Simulation summary

CdCl2-type CdBr2 / LDA / calculated band gap 2.82 eV; vs measured: optical gap = 4.96 eV (lowest exciton absorption band)
C54-TiSi2 / PBE / calculated band gap 0.00 eV; vs measured: band gap = 0 eV (a metal, no gap)
BiSbSeTe2 (C2/m, #12), atomically thin sheet, thickness of 2 layers / HSE06@PBE / calculated band gap 0.70 eV
Ti2ZrHfO8 (C222, #21) / GW (G0W0 from PBE) / calculated band gap 3.78 eV
MoAsBr (R3m), sheet, 1 layer / HSE06@PBE / calculated band gap 1.43 eV
InGaAlP3 (P3m1), (11-20) surface, 5.9 Å film / HSE06@PBE / calculated band gap 1.20 eV
orthorhombic WP, (100) facet, 5.8 Å thin film / PBEsol / calculated band gap 0.00 eV; vs measured: bulk WP (Pnma): band gap = 0 eV (a metal, no gap)
Ga2TeSe (R3m, #160), atomically thin sheet, thickness of 3 layers / PBE+D3(BJ) / calculated band gap 0.57 eV; vs measured: GaTe0.5Se0.5 (alloy, monoclinic, C2/m): band gap = 1.8 eV (nanostructure, photoluminescence)
InN, slab model of the (110) surface, about 8 Å thick, with yttrium in place of the outermost indium / PBEsol / calculated band gap 0.00 eV
CrAsS4, atomically thin sheet / HSE06 (remark: not the ground state) / calculated band gap 1.65 eV
Al2In3As4Sb (Cm, #8), (010) facet, 6.4 Å thin film / HSE06+D3(BJ) / calculated band gap 0.87 eV
Al2SrSi2 (P-3m1, #164), (11-20) facet, 4.2 Å thin film / PBEsol / calculated band gap 0.67 eV
InAlPSb (R3m) / rev-vdW-DF2 / calculated band gap 0.00 eV
BiScSb2Te6 (Pm, #6) / LDA / calculated band gap 0.52 eV
rock-salt BiY, (110) facet, 11.0 Å thin film / r2SCAN / calculated band gap 0.00 eV; vs measured: bulk BiY (Fm-3m): band gap = 0 eV (metallic, no gap)
Mg3SeTe2 (Immm) / r2SCAN / calculated band gap 1.06 eV
hexagonal Na3Sb (P63/mmc, #194), (0001) facet, 4.8 Å thin film / PBEsol / calculated band gap 0.62 eV; vs measured: Na3Sb (hexagonal, P63/mmc): band gap = 1.1 eV (n-type photocathode)
Sn4S5Se3 (P3m1) / HSE06@PBE / calculated band gap 1.60 eV; vs measured: SnS1.25Se0.75 (alloy, P-3m1): optical gap = 1.71 eV (300 K, piezoreflectance)
MnP-type PdGe (Pnma, #62), (010) facet, 8.9 Å thin film / r2SCAN / calculated band gap 0.00 eV
NiCu4Al5 (C2/m, #12) / r2SCAN / calculated band gap 0.00 eV
germanane (GeH) (P-3m1, #164), atomically thin sheet, 1-layer / PBE0@PBE / calculated band gap 2.72 eV
epsilon-InSe (P-6m2, #187), atomically thin sheet, 1-layer / PBE0@PBE / calculated band gap 3.00 eV; vs measured: InSe (P-6m2): optical gap = 1.9 eV (film, 2 layers, 300 K, photoluminescence)
MoSSe (P63mc, #186), atomically thin sheet, 1-layer / LDA (VWN) / calculated band gap 1.68 eV; vs measured: MoSSe (P3m1): optical gap = 1.78 eV (film, 1 layer, 0 K, photoluminescence of the neutral exciton)
AlNi2Y2 (Immm, #71), (100) facet, 8.3 Å thin film / PBEsol / calculated band gap 0.00 eV
NiCoSi2 (P21, #4), (100) facet, 4.4 Å thin film / PBEsol / calculated band gap 0.00 eV
ThB12 (Fm-3m, #225) / rVV10 / calculated band gap 0.00 eV
antifluorite Rb2Se (Fm-3m, #225), (110) facet, 11.5 Å thin film / PBE / calculated band gap 1.54 eV
VWN2 (Imm2), (100) surface, 5.6 Å film / r²SCAN+SOC / calculated band gap 0.00 eV
Ga4TeSe3 (Cm, #8) / r2SCAN / calculated band gap 1.13 eV
AlBN2 (P3m1, #156) / LDA / calculated band gap 4.10 eV
Si2CGe (Pmn21, #31), (100) facet, 6.7 Å thin film / PBE / calculated band gap 0.57 eV
GeBi2Se4 (R3m, #160) / HSE06 / calculated band gap 0.46 eV